Simulation summary

Crystal & Space group & Functional & Volume [Å³/atom] & lab value \\
\hline
layered perovskite Sr2RuO4 & I4/mmm & revPBE & 14.2 & volume = 13.75 Å³/atom (diffraction) \\
α-titanium carbosilicide & - & revPBE+D3 & 11.4 & volume = 11.89 Å³/atom (diffraction) \\
Mg$_{7}$Si$_{4}$O$_{14}$(OH)$_{2}$ & No. 5 & LAK & 9.3 & Mg7Si4O14(OH)2 (Pmma): volume = 9.28 Å³/atom (diffraction) \\
C15 NdPt$_{2}$ & - & r²SCAN+rVV10 & 19.2 & volume = 18.98 Å³/atom (diffraction) \\
Cs2HgSn3S8 & P212121 & r2SCAN meta-GGA & 32.1 & volume = 30.25 Å³/atom (293 K, diffraction) \\
CsYCdSe3 & Cmcm & HSE06+D3 & 29.7 & volume = 30.91 Å³/atom (153 K, diffraction) \\
LiI & Fm-3m & revPBE+D3 & 24.5 & volume = 27.00 Å³/atom (diffraction) \\
pyrochlore neodymium zirconium oxide & - & B3LYP & 14.2 & volume = 13.86 Å³/atom (diffraction) \\
L12 Fe3Pt & Pm-3m & RPBE & 13.4 & volume = 14.49 Å³/atom (diffraction) \\
ilmenite-type magnesium titanium trioxide & - & PET-OMATPES (a learned potential that was trained on r²SCAN), at its own relaxed structure and not DFT's & 10.2 & volume = 10.26 Å³/atom (diffraction) \\
Nb$_{5}$Ga$_{3}$ & No. 140 & revPBE & 17.2 & volume = 16.78 Å³/atom (diffraction) \\
α-trizinc diphosphide & - & MACE-MPA-0 (a learned potential that was trained on PBE), at its own relaxed structure and not DFT's & 19.0 & volume = 18.59 Å³/atom (diffraction) \\
yttrium nickel borocarbide (YNi$_{2}$B$_{2}$C) & No. 139 & revPBE+D3 & 10.5 & - \\
tolbachite (CuCl2) & C2/m & rVV10 & 21.8 & volume = 21.92 Å³/atom (diffraction) \\
wurtzite cadmium(II) selenide & No. 186 & r²SCANh & 28.7 & volume = 28.05 Å³/atom (diffraction) \\
marcasite-type FeSe2 & Pnnm & B3LYP & 17.7 & volume = 16.58 Å³/atom (diffraction) \\
Ti$_{2}$GeC MAX phase & No. 194 & r²SCAN+rVV10 & 13.2 & - \\
zirconium chloride (ZrCl$_{4}$) & No. 13 & DFT (PBEsol) & 30.5 & volume = 27.82 Å³/atom (diffraction) \\
rock-salt stannous telluride & - & r²SCAN+rVV10, at 300 K with vibrations & 32.4 & volume = 31.55 Å³/atom (diffraction) \\
Sc$_{2}$Co & No. 140 & PET-OMat (a learned potential that was trained on PBE), at its own relaxed structure and not DFT's & 18.7 & volume = 19.04 Å³/atom (diffraction) \\
zirconium trisulphide (ZrS$_{3}$) & No. 11 & rVV10 & 21.4 & - \\
Nb$_{4}$AlC$_{3}$ & No. 194 & r²SCAN+D4 & 12.9 & - \\
rock-salt strontium monoxide & - & r2SCAN meta-GGA & 17.2 & volume = 17.01 Å³/atom (diffraction) \\
cubic calcium zirconium trioxide & - & PET-MAD (a learned potential that was trained on r²SCAN), at its own relaxed structure and not DFT's & 13.9 & volume = 12.99 Å³/atom (diffraction) \\